We ran DFT-PBEsol on eta-AuSn4 (Ccce, No. 68) and found that its density of states within about 0.2 eV of the Fermi energy is 0.439 states/eV per atom.
When Na2OsSe4 (P-62m, No. 189) is calculated with DFT-PBE, the theoretical density is 5.815 g/cm3, the avg. NN distance r_NN is 2.647 Å, the cell length a is 13.15 Å, the length of lattice vector c is 3.158 Å and the average distance from the Se site to its first coordination shell is 2.517 Å.
When HfO2 (P42/nmc) is calculated with PET-OMAD-S (machine-learned potential), the V/N is 10.9 Å^3/atom. In the lab, HfO2 (P21/c) shows a volume of 11.53 Å³/atom (diffraction).
We ran PBE0@PBE on Pb4Zn2SeTe5 (Pm) (+1% uniaxial strain along [100], other dimensions held) and found that its computed VBM–CBM gap is 1.63 eV.
When ordered Ge0.5Si0.5O2 (Cm, No. 8) ((100)-plane biaxial strain: -2%) is calculated with DFT-PBEsol (remark: doubtful), the hole effective mass (harmonic mean over directions) is 4.195 m_0.
We ran DFT-PBE on a freestanding sheet of HfNI (biaxially strained in plane by +2%) and found that its computed VBM–CBM gap is 1.13 eV.
When ScNbO4 (Cmmm) (+2.25% shear strain between [001] and [100]) is calculated with DFT-HSE06, the computed VBM–CBM gap is 3.47 eV. When ScNbO4 (P2/c) is measured, the optical gap is 4.8 eV (from a fit with excitons, not a Tauc plot, at room temperature, by diffuse reflectance, on a powder).
When cubic diamond (C) ((111)-plane biaxial strain: -0.5%) is calculated with DFT-PBEsol, the static k value is 5.9. Experimentally, unstrained C (diamond, Fd-3m) has a static permittivity of 5.5 (298 K).